DFT results

With Stillinger-Weber (force field), we obtain for ordered ZnSe0.5Te0.5 (space group No. 156) ((11-20) plane strained biaxially by -0.75%) a lowest optical phonon at the zone centre (negative if imaginary) of 75.94 cm⁻¹.

Calculations on InGa2Al3P6 (space group No. 8) with SevenNet-l3i5 (machine-learned potential) yield a lowest optical phonon at the zone centre (negative if imaginary) of 69.58 cm⁻¹.

Calculations on TeMoO6 (space group P4/mbm) with CHGNet 0.3.0 (machine-learned potential) yield a lowest optical phonon at the zone centre (negative if imaginary) of -76.42 cm⁻¹.

Calculations on Fe3NiO4 (space group No. 47) with PET-OMat-S (machine-learned potential) yield a lowest optical phonon at the zone centre (negative if imaginary) of 150.8 cm⁻¹.

Calculations on LiCoAl2 (space group No. 225) with DFT-PBE yield a lowest optical phonon at the zone centre (negative if imaginary) of 220.3 cm⁻¹.

With MACE-MPA-0 (machine-learned potential), we obtain for FeCoNi2 (space group No. 25) a lowest optical phonon at the zone centre (negative if imaginary) of 140.4 cm⁻¹.

Calculations on Ga3Sb2P5 (space group No. 160) with PET-OMAD-S (machine-learned potential) yield a lowest optical phonon at the zone centre (negative if imaginary) of 32.93 cm⁻¹.

Calculations on a 2D sheet of WTeSe (isotropic in-plane strain of +1.5%) with DFT-PBEsol yield a lowest optical phonon at the zone centre (negative if imaginary) of 78.66 cm⁻¹.

With DFT-PBEsol, we obtain for TiC (space group P63mc) (on the lattice of SnC) a lowest optical phonon at the zone centre (negative if imaginary) of 173.2 cm⁻¹.

With DFT-PBE, we obtain for Ga2PN (space group No. 115) a lowest optical phonon at the zone centre (negative if imaginary) of 126.7 cm⁻¹.

With PET-OMat-S+D3(BJ) (machine-learned potential), we obtain for 2H-ScCuO2 (space group No. 194) ((10-10) plane strained biaxially by -2.4%) a lowest optical phonon at the zone centre (negative if imaginary) of 30.34 cm⁻¹.

Calculations on titanium(IV) oxide-II with DFT-PBEsol yield a lowest optical phonon at the zone centre (negative if imaginary) of 147.1 cm⁻¹, a mean electronic relative permittivity of 7.510 and a long-wavelength refractive index (mean over directions) of 2.740. In experiments on TiO2 (P42/mnm), the electronic permittivity is 6.34 (average over crystal directions). In experiments on TiO2 (phase not stated), the refractive index is 2.71.

Calculations on Cu4S2SeTe (space group P3m1) with PET-MAD-S 1.6 (machine-learned potential) yield a lowest optical phonon at the zone centre (negative if imaginary) of 34.52 cm⁻¹.

Calculations on 1T-HfSe2 (space group P-3m1) (-3% biaxial strain in the (0001) plane) with PET-OMat-S+D3(BJ) (machine-learned potential) yield a lowest optical phonon at the zone centre (negative if imaginary) of 92.23 cm⁻¹.

With PBE+D3, we obtain for ordered CdS0.5Se0.5 (space group No. 156) ((11-20) plane strained biaxially by +3%) a lowest optical phonon at the zone centre (negative if imaginary) of 37.02 cm⁻¹.

With DFT-PBEsol, we obtain for beta-trisilicon tetranitride ((0001) plane strained biaxially by -1.2%) a lowest optical phonon at the zone centre (negative if imaginary) of 165.3 cm⁻¹ and a mean electronic relative permittivity of 4.297. As measured, unstrained Si3N4 (P63/m) has an electronic permittivity of 4.